Simulation summary

With EAM (force field), we obtain for Co4NiCu (space group Cm) a shear modulus (Hill average) of 66.99 GPa, a Young's modulus (Hill average) of 177.9 GPa, a highest zone-centre vibration of the computed cell of 311.5 cm⁻¹, an energy of mixing from Co5Cu and Ni5Cu in the Cm structure of 0.432 meV/atom, a Poisson's ratio (Hill average) of 0.328 and a longitudinal speed of sound in a polycrystal of 5.441 km/s. With PET-OMat-S+D3(BJ) (machine-learned potential), we obtain for Cd3ZnSe2S2 (space group Pmm2) a shear modulus (Hill average) of 17.85 GPa, a Young's modulus (Hill average) of 48.47 GPa and an energy of mixing from Cd3ZnSe4 and Cd3ZnS4 in the Pmm2 structure of 7.348 meV/atom. With SevenNet-0 (machine-learned potential), we obtain for ordered Hf0.75Zr0.25N (space group Pm-3m) a shear modulus (Hill average) of 97.06 GPa, a Young's modulus (Hill average) of 260.6 GPa, a highest zone-centre vibration of the computed cell of 382.7 cm⁻¹, an energy of mixing from HfN and ZrN in the Fm-3m structure of -1.279 meV/atom, a Poisson's ratio (Hill average) of 0.342 and a longitudinal speed of sound in a polycrystal of 5.815 km/s. Calculations on Ca4OF6 (space group P42/nmc) with SevenNet-0 (machine-learned potential) yield a shear modulus (Hill average) of 35.74 GPa, a Young's modulus (Hill average) of 92.44 GPa, an elastic constant C11 of 118.2 GPa, an elastic constant C12 of 53.47 GPa, an elastic constant C13 of 49.38 GPa and an elastic constant C33 of 129.5 GPa. With PET-OMat-S (machine-learned potential), we obtain for In4B4N4As3P (space group P3m1) a shear modulus (Hill average) of 68.03 GPa, a Young's modulus (Hill average) of 169.3 GPa, an elastic constant C11 of 211.1 GPa, an elastic constant C12 of 62.43 GPa, an elastic constant C13 of 39.83 GPa and an elastic constant C33 of 292.6 GPa. With DFT-PBEsol, we obtain for Rb4PdPtC4 (space group C2/m) a shear modulus (Hill average) of 16.32 GPa, a Young's modulus (Hill average) of 42.77 GPa, a highest zone-centre vibration of the computed cell of 1819 cm⁻¹, an energy of mixing from Rb2PdC2 and Rb2PtC2 in the P-3m1 structure of 0.248 meV/atom, a Poisson's ratio (Hill average) of 0.310 and a longitudinal speed of sound in a polycrystal of 3.649 km/s. Calculations on ordered InAs0.5P0.25Sb0.25 (space group P-42m) with DFT (LDA) yield a shear modulus (Hill average) of 26.45 GPa, a Young's modulus (Hill average) of 68.86 GPa, a highest zone-centre vibration of the computed cell of 294.3 cm⁻¹, an energy of mixing from In4P3Sb and In4As3Sb in the P-43m structure of 1.918 meV/atom, a Poisson's ratio (Hill average) of 0.301 and a Vickers hardness (empirical estimate) of 3.994 GPa. With MACE-MPA-0 (machine-learned potential), we obtain for VPtNi (space group Imm2) a shear modulus (Hill average) of 103.9 GPa and a Young's modulus (Hill average) of 273.2 GPa. With MACE-MPA-0 (machine-learned potential), we obtain for Al6As2PSb3 (space group P31m) a shear modulus (Hill average) of 30.40 GPa, a Young's modulus (Hill average) of 78.93 GPa, a highest zone-centre vibration of the computed cell of 376.2 cm⁻¹ and an energy of mixing from Al2AsSb and Al2PSb in the P3m1 structure of -3.663 meV/atom. Calculations on MgTiSnO5 (space group Cmc21) with SevenNet-l3i5 (machine-learned potential) yield a shear modulus (Hill average) of 59.62 GPa, a Young's modulus (Hill average) of 156.9 GPa, a highest zone-centre vibration of the computed cell of 719.6 cm⁻¹, an energy of mixing from MgTi2O5 and MgSn2O5 in the Cmcm structure of 30.32 meV/atom, a Poisson's ratio (Hill average) of 0.316 and a longitudinal speed of sound in a polycrystal of 7.047 km/s. Calculations on HfSnSiGeO8 (space group Cmm2) with MACE-MPA-0 (machine-learned potential) yield a shear modulus (Hill average) of 116.3 GPa, a Young's modulus (Hill average) of 295.3 GPa, a highest zone-centre vibration of the computed cell of 810.6 cm⁻¹, an energy of mixing from Sn2SiGeO8 and Hf2SiGeO8 in the Cmmm structure of 1.791 meV/atom, a Poisson's ratio (Hill average) of 0.270 and a longitudinal speed of sound in a polycrystal of 7.338 km/s. With PET-OMAD-S (machine-learned potential), we obtain for Sn4GeC3 (space group P-43m) a shear modulus (Hill average) of 52.42 GPa, a Young's modulus (Hill average) of 133.8 GPa, a highest zone-centre vibration of the computed cell of 534.6 cm⁻¹ and an energy of mixing from SnC and SnGe in the F-43m structure of 186.7 meV/atom. Calculations on FePtNi2 (space group Imma) with MACE-MPA-0 (machine-learned potential) yield a shear modulus (Hill average) of 102.0 GPa, a Young's modulus (Hill average) of 264.4 GPa, a Poisson's ratio (Hill average) of 0.296, a longitudinal speed of sound in a polycrystal of 5.390 km/s, a transverse speed of sound in a polycrystal of 2.899 km/s and an elastic Debye temperature of 414.1 K. Calculations on Sc4AlInN6 (space group C2/m) with MACE-MPA-0 (machine-learned potential) yield a shear modulus (Hill average) of 134.8 GPa, a Young's modulus (Hill average) of 330.4 GPa, a highest zone-centre vibration of the computed cell of 617.7 cm⁻¹ and an energy of mixing from Sc2InN3 and Sc2AlN3 in the Immm structure of 4.192 meV/atom. Calculations on Ga2Al4PAs5 (space group P3m1) with GFN1-xTB (tight binding) yield a shear modulus (Hill average) of 30.15 GPa, a Young's modulus (Hill average) of 78.24 GPa, an elastic constant C11 of 111.1 GPa, an elastic constant C12 of 44.41 GPa, an elastic constant C13 of 37.69 GPa and an elastic constant C33 of 117.9 GPa. With MACE-MPA-0 (machine-learned potential), we obtain for Ta3Nb2C5 (space group I4/mmm) a shear modulus (Hill average) of 202.3 GPa, a Young's modulus (Hill average) of 512.5 GPa, an elastic constant C11 of 625.1 GPa, an elastic constant C12 of 286.2 GPa, an elastic constant C13 of 188.3 GPa and an elastic constant C33 of 716.6 GPa. Calculations on Sr2CaHg3 (space group P-3m1) with MACE-MPA-0 (machine-learned potential) yield a shear modulus (Hill average) of 16.01 GPa, a Young's modulus (Hill average) of 40.33 GPa, a highest zone-centre vibration of the computed cell of 124.0 cm⁻¹, an energy of mixing from SrHg and CaHg in the Pm-3m structure of 10.54 meV/atom, a Poisson's ratio (Hill average) of 0.260 and a longitudinal speed of sound in a polycrystal of 2.607 km/s. With DFT-r2SCAN, we obtain for cuprite (Cu2O) a shear modulus (Hill average) of 7.36 GPa, a Young's modulus (Hill average) of 21.67 GPa, an elastic constant C11 of 138.9 GPa, an elastic constant C12 of 121.3 GPa, an elastic constant C44 of 6.51 GPa and a Poisson's ratio (Hill average) of 0.472. Experimentally, it has a shear modulus of 10.35 GPa (Cu2O type, Hill average from single-crystal elastic constants, ultrasonic pulse), a Young's modulus of 30.1 GPa, a C11 of 116.5 GPa (pulse-echo), a C12 of 108.6 GPa (cuprite, 293 K), a C44 of 12.1 GPa (pulse-echo) and a Poisson's ratio of 0.454 (single crystal, ultrasonic). With MACE-MPA-0 (machine-learned potential), we obtain for EuAg3Au2 (space group Cmmm) a shear modulus (Hill average) of 26.78 GPa, a Young's modulus (Hill average) of 71.39 GPa, a highest zone-centre vibration of the computed cell of 167.3 cm⁻¹, an energy of mixing from EuAu5 and EuAg5 in the P6/mmm structure of -21.70 meV/atom, a Poisson's ratio (Hill average) of 0.333 and a longitudinal speed of sound in a polycrystal of 3.116 km/s. With PET-MAD-S 1.6 (machine-learned potential), we obtain for Ta2MoSi6 (space group C222) a shear modulus (Hill average) of 144.6 GPa, a Young's modulus (Hill average) of 342.1 GPa, a Poisson's ratio (Hill average) of 0.183, a longitudinal speed of sound in a polycrystal of 6.688 km/s, a transverse speed of sound in a polycrystal of 4.167 km/s and an elastic Debye temperature of 568.9 K. Calculations on ordered Na0.5Li0.5AlO2 (space group C2/m) with DFT-PBEsol yield a shear modulus (Hill average) of 101.3 GPa, a Young's modulus (Hill average) of 246.1 GPa, a Poisson's ratio (Hill average) of 0.215, a longitudinal speed of sound in a polycrystal of 8.975 km/s and a transverse speed of sound in a polycrystal of 5.408 km/s. Calculations on ordered Ga1.5Al0.5NP (space group Cm) with DFT-PBEsol yield a shear modulus (Hill average) of 67.19 GPa, a Young's modulus (Hill average) of 169.9 GPa, a Poisson's ratio (Hill average) of 0.264, a Vickers hardness (empirical estimate) of 10.14 GPa and a longitudinal speed of sound in a polycrystal of 6.868 km/s. With PET-OMat-S (machine-learned potential), we obtain for Li2AgP (space group P63/mmc) a shear modulus (Hill average) of 31.37 GPa, a Young's modulus (Hill average) of 79.10 GPa, an elastic constant C11 of 123.9 GPa, an elastic constant C12 of 60.50 GPa, an elastic constant C13 of 8.56 GPa and an elastic constant C33 of 106.4 GPa. Calculations on NiCuAl (space group P3m1) with EAM (force field) (remark: doubtful: it relaxed to a cell whose proportions differ from the given one's by over 8%) yield a shear modulus (Hill average) of 24.65 GPa, a Young's modulus (Hill average) of 65.87 GPa, an elastic constant C11 of 109.5 GPa, an elastic constant C12 of 48.84 GPa, an elastic constant C13 of 38.97 GPa and an elastic constant C33 of 131.0 GPa.